First-principles data

CdMg4O5 (I-4m2)
functional: r²SCAN
wavenumber of the lowest-lying optical phonon at the Brillouin zone centre (negative if imaginary): 77.82 1/cm

monoclinic HfZnGa2 (C2/m)
functional: r2SCAN+D3(BJ)-ATM
DOS within ~0.4 eV of EF: 0.247 states/eV per atom

tetragonal LaAlPb (I41md)
functional: GGA-PBEsol
DOS within ~0.2 eV of EF: 0.386 states/eV per atom

monoclinic ordered CsIn0.5Ga0.5Se2 (C2)
functional: r²SCAN
mean atomic volume: 36.8 Å3/atom

monoclinic TaWSe3Te (Pm)
functional: HSE06+D3(BJ)
calculated energy band gap: 0.00 eV

cubic ordered NbW0.5Mo0.5 (F-43m)
functional: r²SCAN
calculated energy band gap: 0.00 eV

cubic CdO (F-43m), at 12 GPa
functional: r²SCAN
remark: without LO-TO splitting
highest phonon wavenumber at q = 0 (without LO–TO splitting): 408 1/cm
experimental value: CdO (rocksalt, Fm-3m) at ambient pressure: highest zone-centre phonon 262 cm⁻¹ (infrared measurements)

cubic Lu3AlN (Pm-3m)
functional: GGA-PBEsol
remark: without LO-TO splitting
highest phonon wavenumber at q = 0 (without LO–TO splitting): 469 1/cm

rhombohedral CaBi2S4 (R-3m)
functional: r2SCAN+rVV10+SOC
mean atomic volume: 25.3 Å3/atom

tetragonal FePtP (P4/nmm)
functional: PBEsol+DMFT
largest long-lived d-shell local moment in the paramagnetic state: 0.336 μB
maximum instantaneous local moment of a d shell: 1.673 μB
quasiparticle mass renormalization: 1.398

rhombohedral BaLa2SnO6 (R3), uniaxial ε_[0001] = +3%, ε⊥ = 0
functional: GGA-PBEsol
wavenumber of the lowest-lying optical phonon at the Brillouin zone centre (negative if imaginary): 68.00 1/cm
ε∞ (isotropic average): 4.364
long-wavelength index of refraction (isotropic average): 2.089
double refraction (ne − no): -0.069

tetragonal ordered PtS0.5Se0.5 (P-4m2), -2% uniaxial deformation along [110]
functional: HSE
calculated minimum direct band gap: 1.459 eV
energy difference ΔE with respect to the unstrained lattice: 1.019 meV per atom
longitudinal stress in uniaxial tension (+) or compression (−): -0.788 GPa